DFT results

crystal  symmetry  case  method  remark  result  observed
zincblende Si0.5Ge0.5  -  -0.5% biaxial strain parallel to (001)  MACE-MPA-0 (machine-learned potential)  without LO-TO splitting  highest optical phonon frequency at Γ 321 1/cm  Si0.5Ge0.5 (diamond-type random alloy, Fd-3m): highest zone-centre phonon = 490 cm⁻¹ (film, 300 K, Raman scattering)
Ga4Al3N3As4  R3m  -  PET-MAD-S 1.6 (machine-learned potential)  -  GH 46.31 GPa; Young's modulus (Voigt–Reuss–Hill average) 119.3 GPa; elastic constant C11 145.1 GPa; elastic constant C12 59.31 GPa; elastic constant C13 57.43 GPa; elastic constant C33 215.8 GPa  -
tin iron niobium oxide Sn2FeNbO6  P4/mmm  -  DFT-PBE  not the ground state  DOS within ~0.2 eV of EF 0.309 states/eV per atom; spin polarisation near the Fermi level -46.62 %; largest local magnetic moment (spin contribution) 3.209 Bohr magnetons  -
ordered SrHf0.5Ti0.5O3  P4/mmm  -  DFT-PBE  doubtful  orientationally averaged effective hole mass (harmonic average) 1.304 mₑ  -
ordered Sr0.5Ca0.5SnO3  Fm-3m  -  DFT-PBEsol  -  electron effective mass 0.21 mₑ  -
calcium titanium oxide CaTiO3  P4mm  -  DFT-PBEsol  doubtful  cell volume per atom 11.6 Å³ per atom  CaTiO3 (Pnma): volume = 11.18 Å³/atom (298 K, diffraction)
ordered SnS0.5Se0.5  R-3m  -1.5% biaxial strain parallel to (11-20)  DFT-PBE  -  cell volume per atom 25.8 Å³ per atom  -
Ga7N3As3P  R3m  -  DFT-PBE  -  heat of formation -0.09 eV/atom  -
AlCu  P4/mmm  -  DFT-PBE  -  DOS within ~0.2 eV of EF 0.322 states/eV per atom; Fermi velocity averaged over the Fermi surface 9.721 10⁵ m/s  -
SbAlP2  Cm  -  MACE-MPA-0 (machine-learned potential)  -  lowest zone-centre optic mode frequency (negative when imaginary) 44.94 1/cm  -
vanadium chromium tantalum carbide V2CrTa3C6  C2/m  +2.4% equibiaxial strain in (100), other strain components zero  DFT-PBEsol  -  net magnetization 0.13 Bohr magnetons per atom  -
barium zirconium titanium oxide Ba3ZrTi2O9  Cmmm  +1.6% [100] uniaxial strain  PW91  doubtful  orientationally averaged effective hole mass (harmonic average) 1.319 mₑ  -
Al3Ti2N3O4  I-4m2  under 8 GPa pressure  DFT-PBE  -  cell volume per atom 10.5 Å³ per atom  -
strontium titanium molybdenum oxide Sr3TiMoO7  I4mm  -1.6% [100] uniaxial strain  DFT-PBEsol  -  cell volume per atom 12.9 Å³ per atom  -
SiO2  P6422  +4.5% biaxial strain parallel to (0001)  non-SCC DFTB (tight binding)  without LO-TO splitting  highest optical phonon frequency at Γ 1166 1/cm  unstrained SiO2 (P42/mnm): highest zone-centre phonon = 966.2 cm⁻¹ (Raman)
bismuth telluride Bi2Te3  R-3m  +0.8% biaxial strain parallel to (0001)  r2SCAN+D3(BJ)-ATM+SOC  -  strain energy 0.837 meV atom⁻¹; ⟨σ∥⟩ (tension positive) 0.476 GPa  -
ordered Na0.5Li0.5Ta0.5Nb0.5O3  R3  -  DFT-PBEsol  -  cell volume per atom 11.3 Å³ per atom  -
Ge2SiC  Cm  +3% [001] uniaxial strain  DFT (r2SCAN)  -  computed E_gap 0.00 eV  -
cadmium mercury zinc telluride Cd2HgZn3Te6  P3m1  -  DFT-PBEsol  -  computed lowest direct bandgap 0.336 eV  -
ordered CoPdSi0.5Ge0.5  P3m1  -  DFT-PBE  -  DOS within ~0.2 eV of EF 0.789 states/eV per atom  -
ordered Ga0.8Al0.2P  I-4  -  GFN1-xTB (tight binding)  -  incompressibility 69 GPa  -
ordered Cs0.5K0.5Br0.5I0.5  P4mm  -  PET-OMAD-S (machine-learned potential)  -  GH 5.78 GPa; Young's modulus (Voigt–Reuss–Hill average) 14.58 GPa; elastic constant C11 19.23 GPa; elastic constant C12 12.66 GPa; elastic constant C13 2.88 GPa; elastic constant C33 18.45 GPa  -
MnFeBi intermetallic  P-62m  -  PET-OMat-S (machine-learned potential)  without LO-TO splitting  highest optical phonon frequency at Γ 209 1/cm  -
ordered Ta0.4Nb0.6N  R-3m  under 5 GPa pressure  PET-OMat-S (machine-learned potential)  -  cell volume per atom 10.8 Å³ per atom  -